First-principles data

## BeHg3Te4 in P-43m, #215
DFT-PBEsol results
cell volume per atom: 30.9 Å³/atom

## Ba2Y2AsP in Imma
HSE03 results
computed electronic band gap: 0.00 eV

## Ag4IrCu in I422, #97, at the lattice parameters of Mg4IrCu
DFT (r2SCAN) results
out-of-plane (c-axis) ρλ product: 18.77 10⁻¹⁶ Ω m²

## MgSnZn2Te4 in I-4
PET-OMAD-S (machine-learned potential) results
remark: without LO-TO splitting
top zone-centre optical mode: 233 1/cm

## Lu3SeP2 in Immm, #71
hybrid DFT (HSE06) results
cell volume per atom: 21.5 Å³/atom

## AlGa2SbO7 in Cm, #8
SevenNet-0 (machine-learned potential) results
remark: without LO-TO splitting
top zone-centre optical mode: 919 1/cm

## ordered Cd0.2Hg0.4Zn0.4Se in R3m, #160, under biaxial strain of +3.6% in the (0001) plane
r2SCAN+D4 results
cell volume per atom: 27.4 Å³/atom

## MnCo4Ga3 in R-3m, #166, -3.6% (0001) biaxial strain, out-of-plane dimension fixed
DFT (LDA) results
near-Fermi-level density of states (DOS, window half-width ≈ 0.2 eV): 0.521 states/eV per atom
spin polarization near the Fermi level: 46.86 %
maximum local spin moment: 2.708 μB

## Ti3Te2 in I4/mmm, #139
rVV10 results
cell volume per atom: 22.5 Å³/atom

## Pd3Ag2AuO6 in P2/m, #10
HISS results
cell volume per atom: 13.5 Å³/atom

## GeSiC2 in R3m, at 20 GPa
PET-OMAD-S+D3(BJ) (machine-learned potential) results
cell volume per atom: 10.3 Å³/atom

## Hg3SSeTe in P3m1, #156
Stillinger-Weber (force field) results
lowest optical phonon frequency at Γ (imaginary shown as negative): 35.55 1/cm

## YTi3Al8 in R3m, #160
DFT-PBEsol results
remark: doubtful
electrical resistivity at 300 K: 45.8 micro-ohm cm

## Sc2TiRh3 in P4/mmm
PET-OMat-S (machine-learned potential) results
lowest optical phonon frequency at Γ (imaginary shown as negative): 85.21 1/cm

## defect chalcopyrite cadmium indium telluride, under 4 GPa pressure
DFT (r2SCAN) results
lowest optical phonon frequency at Γ (imaginary shown as negative): 44.00 1/cm
average κL at 300 K: 2.718 W/m-K
κ_lat ⊥ c at 300 K: 2.800 W/m-K
c-axis phonon thermal conductivity κph at T = 300 K: 2.553 W/m-K
directionally averaged lattice thermal conductivity at 300 K without isotope scattering: 2.752 W/m-K
measured: CdIn2Te4 (I-4) at ambient pressure: thermal conductivity 1.2 W/(m K) (300 K)

## CsNaPdH2 in I4mm, +0.75% biaxial strain in the (001) plane
DFT (r2SCAN) results
remark: doubtful
orientationally averaged electronic relative permittivity εr,∞: 6.426
mean long-wavelength refractive index: 2.535